We ran DFT-PBEsol on BaInO5Ta [C2/c] and found that its directionally averaged hole effective mass (harmonic mean) is 3.423 m₀.
We ran r2SCAN+SOC on RuTi2 [Cmcm] (remark: doubtful: it includes the strain energy of another functional's geometry) and found that its formation energy from the elements is -0.58 eV per atom.
We ran DFT-PBEsol on a neutral Al vacancy in WMnFeAl [F-43m] (32-atom cell) and found that its density of states within about 0.4 eV of the Fermi energy is 0.860 states/eV per atom, its electron spin polarization in an energy window around E_F is -8.22 %, its total magnetization of the cell is 1.026 Bohr magnetons and its maximum site-projected spin moment is 0.111 Bohr magnetons.
When Al2NiY [Cmcm] is calculated with vdW-DF3-opt2, the atomic volume is 17.5 Å³/atom.
We ran DFT-PBEsol on Hf6Pt3Re2W [Cmmm] and found that its K_0 is 206 GPa.
We ran HSE12s+SOC on a (10-10)-oriented slab of Ca2Ga6Y (approximately 13 Å in thickness, {11-20}-oriented in the parent hexagonal frame, cadmium in place of the outermost calcium) and found that its E_vac − E_F is 4.59 eV.
We ran DFT-PBEsol on LaAu2AgAl2 [P-3m1] and found that its formation energy from the elements is -0.60 eV per atom.
We ran WC on a (010) slab of ordered Sr0.2Ca0.8S [C2/m] (8.1 Å thick layer) and found that its conduction band minimum below the vacuum level is 1.75 eV.
We ran DFT-HSE06 on a (100) slab of F5Fr2OV [I4mm] (12.7 Å thick layer) and found that its computed VBM–CBM gap is 4.73 eV.
We ran DFT-HSE06 on aluminum at the cobalt position in Co2IrSc4 [R-3m] (1/8 substitution) and found that its ΔE_sub is -1.07 eV.
We ran DFT-HSE06 on gadolinium at the vanadium position in CaO5V2 [Pmmn] (1/8 substitution) (remark: doubtful: the run may have ended in a false, metastable or unconverged electronic or spin state) and found that its computed max. energy gap near E_F is 1.840 eV, its computed energy of the lowest unoccupied state relative to the highest occupied state is 0.000 eV and its total magnetization of the cell is 6 Bohr magnetons.
When a (10-10) slab of NSc2Sn [P63/mmc] (14.1 Å thick layer) is calculated with DFT-r2SCAN, the density of states within about 0.2 eV of the Fermi energy is 0.521 states/eV per atom.
When P substituting for B in hR24-WB3 [R-3m] (1 in 24) is calculated with DFT (LDA), the density of states within about 0.4 eV of the Fermi energy is 0.173 states/eV per atom.
When Mg2Pd3Zn4 [C2/m] is calculated with DFT-PBEsol, the density of states within about 0.2 eV of the Fermi energy is 0.298 states/eV per atom, the Hill shear modulus is 37.19 GPa, the E_VRH is 100.7 GPa, the Hill-averaged Poisson ratio is 0.354, the polycrystalline longitudinal sound velocity is 4.544 km s⁻¹ and the polycrystalline shear wave velocity is 2.162 km s⁻¹.
When a neutral iron-site vacancy (site 2 of 2) in Fe8V4Y [I4/mmm] (26 atoms/cell) is calculated with DFT-r2SCAN (remark: doubtful), the density of states within about 0.4 eV of the Fermi energy is 0.779 states/eV per atom, the electron spin polarization in an energy window around E_F is -13.03 %, the total magnetization of the cell is 19.22 Bohr magnetons and the maximum site-projected spin moment is 2.634 Bohr magnetons.
We ran PET-OMat-S (machine-learned potential) on Fe2HfSe4Ti5Zr6 [Cm] and found that its Hill shear modulus is 58.33 GPa, its E_VRH is 150.3 GPa, its highest Γ-point phonon frequency of the simulation cell is 297.6 cm⁻¹, its Hf3Zr3FeSe2–Zr3Ti3FeSe2 mixing energy (P31m endmembers as reference) is 10.13 meV per atom, its Hill-averaged Poisson ratio is 0.288 and its polycrystalline longitudinal sound velocity is 5.228 km s⁻¹.
We ran r2SCAN+D3(BJ) on a 2D sheet of BiSiTe3 [R-3] (number of layers: 3) and found that its cleavage energy E_cl is 0.28 J/m².
We ran DFT-HSE06 on a neutral N vacancy (site 3 of 5) in Hf3Nb4C2N5 [Cm] (42-atom cell) and found that its density of states within about 0.4 eV of the Fermi energy is 0.269 states/eV per atom.
We ran vdW-DF3-opt1 on yttrium at the zirconium position in Be17Zr2 [R-3m] (1/4 substitution) and found that its density of states within about 0.4 eV of the Fermi energy is 0.167 states/eV per atom.
When a neutral zirconium-on-hafnium antisite in C2Hf2NZr [P-3m1] (relative to the pure elements, supercell of 24 atoms) is calculated with DFT-r2SCAN, the E_f is 0.08 eV.
We ran CAM-B3LYP on Pb6S5Se [Pmmm] and found that its computed max. energy gap near E_F is 3.272 eV and its computed energy of the lowest unoccupied state relative to the highest occupied state is 3.272 eV.
When AlAsCa2Ge [P-1] is calculated with evGW0@r2SCAN, the computed max. energy gap near E_F is 0.541 eV and the computed energy of the lowest unoccupied state relative to the highest occupied state is 0.541 eV.
When AlPdPt2 [P4/mbm] is calculated with DFT-PBEsol, the density of states within about 0.4 eV of the Fermi energy is 0.624 states/eV per atom.
We ran DFT-r2SCAN on AcHO2 [P21] and found that its formation energy from the elements is -2.74 eV per atom.
We ran rigid-ion Morse (force field) on Al3Ba6O12Sc [Amm2] and found that its atomic volume is 15.2 Å³/atom.
We ran HSE06+D3(BJ) on Na substituting for Hf in HfSe3 [P21/m] (25% Na) and found that its computed max. energy gap near E_F is 0.475 eV and its computed energy of the lowest unoccupied state relative to the highest occupied state is 0.000 eV. In the lab, undoped HfSe3 (P21/m) shows a band gap of 1.02 eV.
We ran OFR2 on Ni8Si7Ge [R3] and found that its computed VBM–CBM gap is 0.00 eV.
When a neutral zirconium-site vacancy (site 1 of 2) in C5Nb2WZr2 [Cm] (30 atoms/cell) is calculated with TM, the density of states within about 0.4 eV of the Fermi energy is 0.281 states/eV per atom.
When a neutral barium-site vacancy (18-fold site) in Ba3Ga5 [P63/mmc] (Ga-rich case, periodic cell with 32 atoms) is calculated with r2SCAN-L (remark: doubtful: it includes the strain energy of another functional's geometry), the E_f is -0.17 eV.
When Co3C2Se2O10 [C2/m] is calculated with TM, the maximum site-projected spin moment is 2.663 Bohr magnetons.
When bismuth at the selenium position in Cd2HgSeTe2 [Cmc21] (1/6 substitution) is calculated with PET-OMat-S (machine-learned potential), the ΔE_sub is 1.63 eV.
When NiPt4Sc [Cmmm] is calculated with vdW-DF-cx, the density of states within about 0.4 eV of the Fermi energy is 0.832 states/eV per atom.